First-principles data

Compound	Symmetry	Theory	Volume per atom [A^3/atom]	experiment
SbI₃	P3̄1m	PBE+D3(BJ)	40.5	SbI3 (R-3): volume = 42.20 Å³/atom (diffraction)